- AlB2-type manganese diboride, (10-11) slab: RPBE adsorption energy of H by RPBE -0.24 eV, adsorption energy of N by RPBE 0.03 eV, adsorption energy of H less that of N by RPBE -0.272 eV
- olivine-type NaSmGeO4, (121) slab: r²SCAN surface energy 1.08 J/m2
- Zr15N16 (P-1): r²SCAN surface energy of the lowest termination of the easiest face 1.47 J/m²
- Mg2NbN3 (P21/c): r²SCAN density 4.83 g/cm³, energy above competing phases 11 meV/atom, cohesive energy 5.27 eV/atom
- UCu2Si2 (I4/mmm): r²SCAN net magnetic moment 0.00 μB/atom; vs expt.: saturation moment per atom = 0.31 μB (single crystal, 4.2 K, magnetisation)
- Ca2ZrSi4O12 (P21/m), neutral Si vacancy, Si-rich: r²SCAN formation energy 12.95 eV
- Mn2Ir (Cmmm), elements: metals: r²SCAN energy of the cheapest swap of two unlike atoms 0.56 eV
- ZnSnSbAs (Cc): QSGW with the vertex band gap by QSGW with the vertex 0.55 eV, least direct gap by QSGW with the vertex 0.55 eV
- Ta2N (P4/nmm): r²SCAN net magnetic moment 0.00 μB/atom
- Hf5C4N (Immm), (105) surface: r²SCAN work function 3.44 eV
- Sc2SiP (Cmcm): r2SCAN+rVV10 volume 18.5 Å³/atom
- Au12ZnIn3 (Pmm2): r²SCAN energy of the cheapest swap of two unlike atoms -0.01 eV
- Ga16Ge8SeS7 (I-4), (100) slab: r²SCAN surface energy 0.66 J/m2
- Cu2AlBS4 (I-4), (101) surface: HSE06, as a correction to r2SCAN (remark: from the mean of two faces 0.3 eV apart) electron affinity by HSE06 3.22 eV, ionisation energy by HSE06 at the most stable face 6.24 eV
- manganese(II) selenite (Pnma): r2SCANh theoretical band gap 4.27 eV
- ordered Ta1.75Nb0.25W (Immm): r2SCAN+rVV10 density 17.02 g/cm³, energy above competing phases 16 meV/atom, cohesive energy 8.29 eV/atom, states at Fermi level 0.90 per eV per atom
- Nb5Mo (P4/mmm): r²SCAN mean energy of a set of vacancies 2.82 eV
- V6CrGe (Pm-3): r²SCAN net magnetic moment 0.01 μB/atom
- bismuthyl nitrate (Pcca): r2SCAN+D4 density 6.44 g/cm³, energy above competing phases -25 meV/atom; vs expt.: BiO(NO3) (phase not stated): density = 4.93 g/cm³ (298 K)
- Ba2AgO3 (Immm): r²SCAN largest atomic moment 0.13 μB, magnetisation 0.00 T, lead of parallel spins over the best other order -8 meV per magnetic atom
- Ga4SnSb2S (I-42m): HSE06 theoretical least direct gap 0.74 eV, theoretical band gap with spin-orbit coupling 0.65 eV
- Ba2Ni2Ga (R-3m): r2SCAN+rVV10 energy of the cheapest swap of two unlike atoms 0.58 eV
- Co6AlGe (P4/mmm): PBEsol formation energy -0.16 eV/atom
- Ho3Cu7Si4 (C2/m), (112) slab: r²SCAN surface energy 1.47 J/m2
- Cs2TiTe3O12 (R-3m): a fit to the RPA's screening (on r2SCAN's bands) inverse range of the screening 1.35 Å⁻¹
- MnFeCoNi (F-43m), (331) surface: r²SCAN surface energy 2.44 J/m2
- AgMg2GaS4 (I-42m): HSE06 theoretical least direct gap 3.38 eV, theoretical band gap with spin-orbit coupling 3.31 eV
- rock-salt zirconium(II) oxide (Fm-3m), NSP calculation: r²SCAN density 7.44 g/cm³, cohesive energy 6.69 eV/atom, states at Fermi level 0.445 per eV per atom
- K2InBi (Pbcm), (010) slab: r2SCAN+rVV10 surface energy 0.39 J/m2
- Ti3NiSi3 (C2/m), (113) surface, no spin: r²SCAN surface energy 1.98 J/m2
- bismuth pyrotitanate (Fd-3m): HSE06 theoretical band gap 3.92 eV; vs expt.: band gap = 2.8 eV (pyrochlore, approximate)
- Ho2CuSb4 (P-4m2): r2SCAN+rVV10 volume 24.5 Å³/atom